Q: What does SCAN give for a 2D form of SnCdSSe (ε_biax = +1.6% in plane)?
A: The theoretical Eg^dir is 1.073 eV.

Q: What does PBEsol give for monoclinic Co2AgCu (Cm)?
A: The unit-cell parameter a is 8.414 angstrom, the lattice parameter b is 2.585 angstrom, the lattice parameter c is 4.620 angstrom, the ρ is 9.707 g/cc, the ⟨dNN⟩ is 2.469 angstrom and the β (conventional cell) is 99.92 °.

Task: estimate the r²SCAN result for a 2D form of Ti3SnS8.
Answer: ionization potential (IP) 6.30 eV

Task: estimate the PBEsol result for AuCu3Ge4 (P2/m) (+1.5% uniaxial strain along [100]).
Answer: mean density of states in a window of roughly ±0.2 eV centred on EF 0.348 states/eV per atom, strain energy per atom 1.533 meV per atom and uniaxial tensile stress (negative in compression) 2.218 GPa

Q: What does PBE+D3(BJ) give for monoclinic HfPtSe4 (P2/m) (-0.8% (100) biaxial strain)?
A: The V/N is 22.2 Å³ per atom.

Q: What does r²SCAN give for monoclinic Ga6NSb5 (Cm)?
A: The mean density of states in a window of roughly ±0.4 eV centred on EF is 0.162 states/eV per atom.

Q: What does PBE give for rutile VO2 (P42/mnm)?
A: The V/N is 10.1 Å³ per atom.
When VO2 (P42/mnm) is measured, the volume is 9.77 Å³/atom (diffraction).

Task: estimate the LDA result for HfNiSi2 (Pmn21) (+2.25% biaxial strain in the (001) plane, other dimensions held).
Answer: mean density of states in a window of roughly ±0.2 eV centred on EF 0.305 states/eV per atom

Q: What does PET-OMAD-S (machine-learned potential) give for trigonal MgZnSSe (P3m1) (+1.6% uniaxial deformation along [0001])?
A: The V/N is 22.6 Å³ per atom.

Q: What does LDA give for hexagonal GaS (P63mc)?
A: The hole eff. mass (directional harmonic avg.) is 0.347 mₑ.

Q: What does SevenNet-l3i5 (machine-learned potential) give for trigonal Zn3SSeTe (P3m1)?
A: The lowest Γ-point phonon frequency excluding acoustic modes (imaginary reported as negative) is 26.01 1/cm.

Q: What does SevenNet-0 (machine-learned potential) give for NbFe6Si6 (P6/mmm)?
A: The bulk elastic modulus is 199 GPa.